Computed values

1. Cr4Cu2CN (space group Pmm2, no. 25), -0.75% [001] uniaxial strain: PET-OMat-S (machine-learned potential) volume per atom 11 Å³ per atom
2. Nb2Ir2GaBi (space group I-42d, no. 122): LDA orientationally averaged effective hole mass (harmonic average) 0.436 m0
3. VPdCoNi (space group Pmmm, no. 47): r²SCAN near-Fermi-level density of states (DOS, window half-width ≈ 0.2 eV) 0.797 states/eV per atom, mean Fermi speed 1.959 10⁵ m/s
4. Cs2KMoCl6 (space group Fm-3m, no. 225): r²SCAN orientationally averaged effective hole mass (harmonic average) 3.435 m0, isotropic shear modulus μ (Hill approximation) 10.36 GPa, Young's modulus (Voigt–Reuss–Hill average) 26.73 GPa, C11 50.19 GPa, C12 6.70 GPa, C44 5.99 GPa
5. TeAs2 (space group P-3m1, no. 164): MACE-MPA-0+D3(BJ) (machine-learned potential) volume per atom 24 Å³ per atom
6. C18H14O2Se2 (space group P-1, no. 2): GW (G0W0 from r²SCAN) calculated energy band gap 2.1 eV
7. V (vanadium) (space group Im-3m, no. 229): LDA volume per atom 13 Å³ per atom [expt.: volume = 13.73 Å³/atom (diffraction)]
8. Heusler MnNi2Sb: PET-OMat-S (machine-learned potential) enthalpy of formation -0.1 eV atom⁻¹
9. Hf5MoNi4 (space group P4/mmm): HSE enthalpy of formation -0.3 eV atom⁻¹
10. Cd3Sn2SeTe4 (space group Imm2): GGA-PBEsol near-Fermi-level density of states (DOS, window half-width ≈ 0.2 eV) 0.218 states/eV per atom
11. FePd5 (space group Cmmm, no. 65): EAM (force field) volume per atom 14 Å³ per atom
12. Hf3PbO (space group Cmcm, no. 63): r²SCAN volume per atom 18 Å³ per atom